Calculated properties

Measurements on GaN (P63mc) find a formation enthalpy of -160 kJ/mol. When zincblende GaN in F-43m is calculated with LDA, the energy of formation is -0.71 eV/atom.
We ran rigid-ion Morse (force field) on MgZnO2 in Cmmm (-0.8% biaxial strain in the (001) plane) and found that its lowest optical phonon at the zone centre (negative if imaginary) is 61.07 cm⁻¹.
When Cs2AlGaS4 in C2 is calculated with r2SCAN, the calculated smallest direct gap is 3.805 eV.
When tetragonal BaTiO3 in P4mm (+2% biaxial strain in the (001) plane) is calculated with PET-OMat-S (machine-learned potential), the lowest optical phonon at the zone centre (negative if imaginary) is -248.1 cm⁻¹.
When InGaPAs in P3m1 (+1% biaxial strain in the (11-20) plane, other dimensions held) is calculated with PBE0@PBE, the calculated smallest direct gap is 1.581 eV.
When ZnHgSSe in R3m (+2% uniaxial strain along [11-20]) is calculated with PBEsol, the mean transverse strain is -0.682 %.
We ran PBE on LaAlO3 in P3m1 (remark: doubtful) and found that its hole mass (harmonic mean over directions) is 1.329 m_e.
We ran MS2 on Cd10SSe8Te in Cm (remark: doubtful: it includes the strain energy of another functional's geometry) and found that its energy of formation is -0.56 eV/atom.
We ran MACE-MPA-0+D3(BJ) (machine-learned potential) on KLaRu2O6 in Amm2 (+1.5% biaxial strain in the (001) plane) (remark: without LO-TO splitting) and found that its top optical phonon is 568 cm-1.
When TaMo in Pm-3m is calculated with SevenNet-0 (machine-learned potential), the volume is 16.9 Å³/atom.
When HfZr3N4 in Cmmm (+1.6% biaxial strain in the (010) plane) is calculated with PBEsol, the calculated band gap is 0.00 eV.
We ran PBEsol on SnGe in P63/mmc and found that its bulk modulus is 53 GPa.
We ran vdW-DF on Nb8Ni2SnSi in P422 (+0.75% biaxial strain in the (110) plane) and found that its density of states within about 0.4 eV of the Fermi level is 0.898 states/eV per atom.
When Nb4AsP3 in C2 (-3% biaxial strain in the (001) plane) is calculated with PBE (remark: doubtful), the density of states within about 0.2 eV of the Fermi level is 0.103 states/eV per atom.
When Ti2Nb3N5 in R-3m is calculated with MACE-MPA-0 (machine-learned potential), the elastic constant C44 is 180.6 GPa, the Poisson's ratio (Hill average) is 0.319, the longitudinal speed of sound in a polycrystal is 7.980 km/s, the transverse speed of sound in a polycrystal is 4.114 km/s and the elastic Debye temperature is 629.3 K.
When SnSiO4 in P2 is calculated with PBE, the mean electron mass is 0.48 m_e.
We ran MACE-MPA-0 (machine-learned potential) on Pt3CuAl4 in R3 and found that its volume is 14.4 Å³/atom.
When unstrained WS2 (3R, R3m) is measured, the smallest direct gap is 2.06 eV (77 K, A exciton transition energy, exciton binding not added). When 3R-WS2 in R3m (+2% uniaxial strain along [0001]) is calculated with LDA, the calculated smallest direct gap is 1.992 eV.
When MgCr6Al2GaAs3 in P-6m2 (-1% biaxial strain in the (0001) plane) is calculated with PBE, the density of states within about 0.4 eV of the Fermi level is 0.694 states/eV per atom, the energy relative to the unstrained cell is 3.366 meV/atom and the mean in-plane stress, positive in tension is -3.786 GPa.
Experiment gives EuCuP (P63/mmc) a = 4.12, c = 8.194 Å (300 K, powder XRD). We ran PBE on EuCuP in P63/mmc and found that its density is 7.012 g/cm³, its mean distance to the nearest neighbour is 2.597 Å, its lattice constant a is 4.052 Å, its lattice constant c is 8.212 Å and its mean distance from the Eu site to its 12 nearest neighbours is 3.112 Å.
When unstrained FePd3 (Cu3Au type, Pm-3m) is measured, the ordered moment is 2.86 μB (for Fe). When FePd3 in Pm-3m (on the lattice of FeCo3) is calculated with AM05, the density of states within about 0.2 eV of the Fermi level is 0.957 states/eV per atom, the mean Fermi velocity is 3.070 10⁵ m/s, the spin polarisation near the Fermi level is -52.16 % and the largest spin moment on one atom is 2.789 μB.
When In2O3 in R-3 is calculated with BLYP+D3(BJ) (remark: doubtful), the hole mass (harmonic mean over directions) is 2.259 m_e.
Experiment gives unstrained CdSe (sphalerite, F-43m) a band gap of 1.7 eV (300 K, direct). When CdSe in F-43m (on the lattice of CdS) is calculated with GW (G0W0@PBE), the calculated band gap is 1.61 eV.
We ran LDA on AuCu2 in P-3m1 and found that its density of states within about 0.2 eV of the Fermi level is 0.289 states/eV per atom and its mean Fermi velocity is 10.64 10⁵ m/s.
We ran PBE on ZrMoN2 in R-3m (+3% uniaxial strain along [1-100]) and found that its volume is 11.2 Å³/atom.
When CrMoN2 in Pmm2 (on the lattice of WMoN2) is calculated with PBEsol, the density of states within about 0.2 eV of the Fermi level is 0.827 states/eV per atom, the spin polarisation near the Fermi level is 32.64 % and the largest spin moment on one atom is 1.114 μB.
Experimentally, BaSrTi2O6 (alloy, Pm-3m) has a smallest direct gap of 3.96 eV (film, optical transmittance). When BaSrTi2O6 in Pm is calculated with GW (G0W0@PBE), the calculated smallest direct gap is 4.284 eV.
We ran PBE on Li3Zn in Fm-3m and found that its density is 2.163 g/cm³, its mean distance to the nearest neighbour is 2.780 Å, its lattice constant a is 6.420 Å and its mean distance from the Zn site to its 8 nearest neighbours is 2.780 Å.
We ran PBE on Cs2HF in R-3m (+2.4% uniaxial strain along [0001], other dimensions held) and found that its lowest optical phonon at the zone centre (negative if imaginary) is 34.14 cm⁻¹.
We ran PBEsol on Cu2NiSn in F-43m (at 15 GPa) and found that its density of states within about 0.2 eV of the Fermi level is 0.354 states/eV per atom and its mean Fermi velocity is 8.957 10⁵ m/s.
We ran LDA+SOC on Ba2SbI in P4/mmm (+1.6% biaxial strain in the (001) plane) and found that its mean Fermi velocity is 2.407 10⁵ m/s.
When In5GaN6 in Pmm2 is calculated with r2SCAN, the energy of formation is -0.15 eV/atom.